compound, space group, experiment, functional, atomic volume [Å³ per atom]
intermetallic ZnGa, C2/m, -, r2SCAN meta-GGA, 16.3
Fe7Al4Ge6, Im-3m, -, r2SCAN meta-GGA, 13.4
Li4Mn3Fe3Te2O16, Cm, -, r²SCAN+U, 10.7
Ca2FeO3Br, P4/nmm, -, r²SCAN+U+rVV10, 15.4
lanthanum rhodium arsenide La3Rh4As4, Immm, -, r2SCAN meta-GGA, 20.2
sodium silver magnesium fluoride NaAgMgF4, Imma, -, r2SCAN meta-GGA, 13.8
intermetallic PrPdSn, Pnma, volume 23.26 Å³/atom (diffraction), r2SCAN meta-GGA, 23.9
1T-Gd2CBr2, -, -, r²SCAN+rVV10, 24.4